First-principles data

At the r2SCAN meta-GGA level, rhombohedral F6FePt (R-3) (on the lattice of CuPtF6) shows a N(E) within ~0.2 eV of EF of 0.298 states/eV per atom, a spin polarization near EF of -100 % and a largest on-site spin moment of 3.929 μB.

At the HSE06 hybrid DFT level, hexagonal LiO (P63/mmc) (+1.6% biaxial strain in the (10-10) plane, other dimensions held) shows a computed lowest direct band-gap energy E_dir of 4.117 eV. When unstrained LiO (P63/mmc) is measured, the optical gap is 3.0 eV (powder, 295 K, UV/Vis diffuse reflectance).

According to rev-vdW-DF2, monoclinic K2PbSeTe (P21/m) (remark: doubtful: it includes the strain energy of another functional's geometry) has a formation energy per atom of -0.8 eV atom⁻¹.

According to DFT (PBEsol), cubic Ir3Ti (Pm-3m) (on the lattice of TiNi3) (remark: without LO-TO splitting) has a top zone-centre optical mode of 368 cm⁻¹.

According to BEEF-vdW, MgLi2SnSSe3 (Cm) (remark: doubtful) has a harmonic average of the effective mass of holes over crystal directions of 0.648 m₀.

At the r2SCAN meta-GGA level, tetragonal Co6GaMo (P4/mmm) shows a N(E) within ~0.4 eV of EF of 1.038 states/eV per atom and an ω_max(Γ) of the simulation cell of 283.4 cm⁻¹.

At the DFT (PBEsol) level, La2Rh (R-3m) (remark: doubtful: it relaxed to a cell whose proportions differ from the given one's by over 8%) shows a bulk modulus K of 28 GPa.

At the DFT (PBEsol) level, rhombohedral AgCl6Na2Sc (R-3) shows a S-wave velocity of the polycrystalline material of 1.772 km/s and a θD^el of 206.7 K.

According to r2SCAN meta-GGA, orthorhombic MoNbSi2 (Imm2) (on the lattice of NbMoAs2) has an electron-phonon mass enhancement parameter λ of 0.607 and an electron mean free path (EMFP) at 300 K of 3.618 nm.

At the TM level, trigonal AsGaGeSe (P3m1) (remark: doubtful) shows an average electron effective mass of 0.24 m₀.

According to r2SCAN meta-GGA, rhombohedral HgMg2Te5Zn2 (R3m) has a ρ of 5.280 g cm⁻³, an average nearest-neighbor distance ⟨dNN⟩ of 2.724 Å, an a-axis length of 4.479 Å, a c-axis lattice parameter of 55.27 Å and a mean distance between the tellurium site and the 4 closest atoms of 2.751 Å.

At the DFT (PBEsol) level, tetragonal Al2Co3Cu (P4mm) (+3% biaxial strain in the (001) plane) shows a lowest zone-centre optic mode frequency (negative when imaginary) of 140.3 cm⁻¹.

At the HSEsol level, tetragonal Hf2NiW (P4/mmm) shows a lowest zone-centre optic mode frequency (negative when imaginary) of 84.87 cm⁻¹.

At the DFT (PBEsol) level, Cs3KAg2P2 (Pm) (remark: doubtful) shows an average high-frequency dielectric constant of 7.121 and a n∞ (orientational average) of 2.668.

According to DFT-LDA, rhombohedral B5InP6 (R3) has a harmonic average of the effective mass of holes over crystal directions of 0.365 m₀.

According to DFT-LDA, rhombohedral Al2PSb (R3m) has a cell volume per atom of 24 Å3/atom.

According to r2SCAN meta-GGA, tetragonal O4PtZr (I41md) has a harmonic average of the effective mass of holes over crystal directions of 1.581 m₀.

According to GLLB-SC, tetragonal KLiS (P4/nmm) (on the lattice of RbLiS) has a computed lowest direct band-gap energy E_dir of 6.050 eV.

At the B3PW91 level, LaTaO4 (Cmc21) shows a computed lowest direct band-gap energy E_dir of 5.257 eV.

At the DFT-LDA level, triclinic CsF6GaSn (P1) (-3.6% uniaxial strain along [001], other dimensions held) shows an E_strain of 1.507 meV per atom and an axial stress under uniaxial loading (tensile positive) of -0.821 GPa.

At the HSE06 hybrid DFT level, orthorhombic CoGe4 (Ccce) shows a bulk modulus K of 82 GPa.

According to DFT (PBEsol), orthorhombic As3Mg2P (Cmc21) has a formation energy per atom of -0.2 eV atom⁻¹.

At the DFT (PBEsol) level, tetragonal NbO4Y (I41/a) (+1.5% uniaxial strain along [001]) (remark: without LO-TO splitting) shows a top zone-centre optical mode of 787 cm⁻¹. As measured, unstrained NbO4Y (M fergusonite (monoclinic), C2/c) has a highest zone-centre phonon of 832 cm⁻¹ (Raman-active modes only, Raman spectroscopy).

At the HSE06 hybrid DFT level, trigonal CuGa3Sc2 (P3m1) shows a bulk modulus K of 91 GPa.